DFT results

Calculations on LiIn (#221) with PBE+D3(BJ) yield a mean atomic volume of 18.3 Å³ per atom. In the lab, LiIn (Fd-3m) shows a volume of 19.53 Å³/atom (diffraction).